molybdenum disilicide, (3 2 3̄) face, C11b structure, unreconstructed, vicinal to (110) / r²SCAN+rVV10 on rescaled PBEsol geometries (remark: not checked against measurements) / vacuum work function 4.27 eV
Pt(111) with 0.25 ML of adsorbed O / RPBE (remark: the added element's arrangement is assumed) / vacuum work function 5.64 eV
cobalt in P6₃/mmc, (1 1 2̄ 10) face, unreconstructed (0001) vicinal / PBEsol (remark: not checked against measurements) / vacuum work function 4.58 eV
tungsten disilicide in I4/mmm, (101) face, outer planes as cut: Si/W/Si/Si at depths of 0.0/1.0/2.0/3.0 Å, axes: 3.2 × 3.2 × 7.9 Å / optB88-vdW//rev-vdW-DF2 (remark: not checked against measurements) / vacuum work function 5.19 eV; vs observed: WSi2 (I4/mmm): work function = 4.62 eV
titanium disilicide in Fddd, (113) face, outer planes as cut: Ti/Si/Si/Si at depths of 0.0/0.2/0.8/1.0 Å, axes: 4.8 × 8.3 × 8.5 Å / RPBE//rev-vdW-DF2 (remark: not checked against measurements) / vacuum work function 3.56 eV; vs observed: TiSi2 (Fddd): work function = 4.53 eV (photoemission in ultrahigh vacuum)
nickel monoaluminide in Pm3̄m, (3 1̄ 1) face, unreconstructed, vicinal to Al-ended (100), third lowest-energy edge termination in PBEsol at midway chemical potentials, whose least coordinated atom is Al with 4 neighbours, with 1 more Al atom per period than the crystal and its terraces would have / RPBE on rescaled PBEsol geometries (remark: not checked against measurements) / vacuum work function 4.32 eV
dinickel silicide in Pnma, (102) face, outer planes as cut: Ni2/Ni2/Ni/Ni at depths of 0.0/0.3/0.8/1.2 Å, axes: 5.0 × 3.7 × 7.0 Å / RPBE//rev-vdW-DF2 (remark: not checked against measurements) / vacuum work function 4.62 eV; vs observed: Ni2Si (Pnma): work function = 4.94 eV
Cu in Fm-3m, (354) surface, unreconstructed, vicinal to (111) / r²SCAN+rVV10 on rescaled PBEsol geometries (remark: not checked against measurements) / vacuum work function 4.67 eV; vs observed: Cu (Fm-3m): work function = 4.48 eV (clean surface)
CuAl intermetallic in C2/m, (001) face, outer planes as cut: Al/Cu/Cu/Al2Cu at depths of 0.0/1.2/1.3/2.6 Å, axes: 12.1 × 4.1 × 6.9 Å / optB88-vdW//rev-vdW-DF2 (remark: not checked against measurements) / vacuum work function 4.58 eV
ZrAl3 in I4/mmm, (103) surface, outer planes as cut: Al/Al/Al/Zr at depths of 0.0/0.4/0.8/1.2 Å, axes: 4.0 × 4.0 × 17.3 Å / optB88-vdW//rev-vdW-DF2 (remark: not checked against measurements) / vacuum work function 4.41 eV; vs observed: ZrAl3 (phase not stated): work function = 3.31 eV (1400 K, approximate)
Rh(111) with 25% of its top-layer atoms replaced by Cu / PBEsol (remark: the added element's arrangement is assumed) / vacuum work function 5.19 eV
PdAl intermetallic in P2₁3, (201) face, outer planes as cut: Al/Pd/Pd/Pd at depths of 0.0/0.2/0.4/0.8 Å / optB88-vdW//rev-vdW-DF2 (remark: not checked against measurements) / vacuum work function 4.66 eV
Ni₂Al₃ intermetallic in P3̄m1, (101̄2) face, outer planes as cut: AlNi/Al/AlNi/AlNi at depths of 0.0/0.7/1.5/2.0 Å, axes: 4.0 × 4.0 × 4.9 Å / r²SCAN+rVV10//rev-vdW-DF2 (remark: not checked against measurements) / vacuum work function 3.64 eV
Ag in Fm-3m, cleavage through a sheet of Cu on Ag sites in the (111) plane, 3.42 Cu per nm² or 1 per 4 primitive cells of the plane, neutral cell, cut between atomic planes 2.37 Å apart, with Cu on the relaxed surface after cleaving / r²SCAN / vacuum work function (of the face with Cu) 4.34 eV
copper dialuminide in I4/mcm, (211) face, outer planes as cut: Cu/Al/Al/Al at depths of 0.0/0.2/0.5/0.7 Å, axes: 6.0 × 6.0 × 4.9 Å / rev-vdW-DF2 (remark: not checked against measurements) / vacuum work function 4.33 eV
V(110) surface / PBEsol / vacuum work function 4.88 eV
IrSi in Pnma, (011) surface, outer planes as cut: Si2/Si2/Ir2/Ir2 at depths of 0.0/1.1/1.9/2.1 Å, axes: 5.6 × 3.3 × 6.3 Å / r²SCAN+rVV10//rev-vdW-DF2 (remark: not checked against measurements) / vacuum work function 4.72 eV; vs observed: IrSi (Pnma): work function = 5.08 eV (photoemission in UHV)
scandium trialuminide, (243) face, L12 structure, unreconstructed, vicinal to (111), lowest-energy edge termination in PBEsol at midway chemical potentials, whose least coordinated atom is Sc with 6 neighbours, with 0.33 more Sc atoms per period than the crystal and its terraces would have / PBEsol (remark: not checked against measurements) / vacuum work function 3.78 eV
ruthenium monosilicide in Pm3̄m, (100) face, outer planes as cut: Ru/Si/Ru/Si at depths of 0.0/1.5/2.9/4.4 Å / rev-vdW-DF2 (remark: not checked against measurements) / vacuum work function 4.70 eV
titanium monosilicide in Pnma, (201) face, outer planes as cut: Si/TiSi/Ti/Ti at depths of 0.0/0.6/1.2/1.3 Å, axes: 6.5 × 3.6 × 5.0 Å / RPBE//rev-vdW-DF2 (remark: not checked against measurements) / vacuum work function 4.22 eV
Rh2Si in Pnma, (101) surface, outer planes as cut: Rh/Rh/Si/Rh at depths of 0.0/0.8/1.2/1.4 Å, axes: 5.5 × 3.9 × 7.4 Å / RPBE//rev-vdW-DF2 (remark: not checked against measurements) / vacuum work function 4.36 eV
Ti(0001) under 1.5% of biaxial tension / PBEsol / vacuum work function 4.42 eV
WAl₅ intermetallic in P6₃22, (0001) face, outer planes as cut: Al3/Al2W/Al3/Al2W at depths of 0.0/2.2/4.4/6.6 Å / RPBE//rev-vdW-DF2 (remark: not checked against measurements) / vacuum work function 4.25 eV
W(110) under 1.5% of biaxial compression / RPBE / vacuum work function 4.74 eV